Within r2SCAN+rVV10, ZnRb$_{2}$O$_{2}$ in Ibam is found to have an atomic volume of 18.4 Å³/atom. When ZnRb2O2 (P21/c) is measured, the volume is 21.15 Å³/atom (diffraction).
Within r2SCAN+rVV10, HfGe$_{2}$F$_{8}$ in C2/m is found to have a total magnetic moment per atom of 0.00 μB/atom.
Within r2SCAN, Cl at an interstitial site in Ta$_{3}$Ge in P4$_{2}$/n is found to have an interstitial chlorine binding energy of -2.63 eV, a ΔV on adding one Cl atom of 15.3 Å3 and a ΔM$_{tot}$ of the cell on adding one Cl atom of 0.00 μB.
Ga$_{2}$Ca$_{2}$O$_{2}$Se$_{3}$ in P$\bar{3}$m1 was studied in r2SCAN, where its total magnetic moment per atom equals 0.00 μB/atom.